First-principles data

PET-MAD-S 1.6 (machine-learned potential) predicts that Hf₄N₄Nb (space group I4/m) has a volume per atom of 13 A^3/atom.

PBEsol predicts that Pb₃SnTe₅Zn (space group R3m) has a volume per atom of 31 A^3/atom.

r2SCAN gives AuTa (space group P4/mmm) a volume per atom of 17 A^3/atom.

PBEsol predicts that Al₅Co₂Ni₂Ru (space group R3m) has a volume per atom of 12 A^3/atom.

LDA gives PRh₃Sr₄ (space group Pmm2) a volume per atom of 25 A^3/atom.

r2SCAN predicts that O₈Pb₅S (space group P2₁/c) (under biaxial strain of +2% in the (001) plane) has a volume per atom of 18 A^3/atom. Experimentally, unstrained O8Pb5S (P21/c) has a volume of 17.52 Å³/atom (diffraction).

SevenNet-0 (machine-learned potential) predicts that Na3NiO2 (space group P42/mnm) has a volume per atom of 16 A^3/atom.

HISS predicts that ordered AuAl₀.₅Ga₀.₅O₂ (space group R-3m) has a volume per atom of 11 A^3/atom.

PBEsol gives bismuth(III) selenide (space group P31c) (under biaxial strain of +1% in the (10-10) plane) a volume per atom of 29 A^3/atom. When unstrained Bi2Se3 (R-3m) is measured, the volume is 28.38 Å³/atom (diffraction).

PBEsol predicts that BaBi₂HfO₆ (space group R3) has a volume per atom of 16 A^3/atom.

PBEsol predicts that GaSb2Se (space group C2/m) (started as P-1) has a volume per atom of 29 A^3/atom.

PET-OMat-S (machine-learned potential) gives Li10Zn4O9 (space group P42/nmc) (+0.5% biaxial strain in the (001) plane) a volume per atom of 10 A^3/atom.

r2SCAN+SOC gives Pt2Ni3Pb4 (space group P3m1) (-2.25% biaxial strain in the (0001) plane) a volume per atom of 18 A^3/atom.

PET-OMat-S (machine-learned potential) gives Pd₅Ti₃ (space group P4/mmm) (-2.4% axial strain in the [100] direction) a volume per atom of 16 A^3/atom.

r2SCAN predicts that Sb3Ga4P6As (space group R3m) has a volume per atom of 26 A^3/atom.

MEAM (force field) gives metallic lead (space group Im-3m) (+0.5% axial strain in the [001] direction) a volume per atom of 28 A^3/atom. As measured, unstrained Pb (Fm-3m) has a volume of 30.33 Å³/atom (diffraction).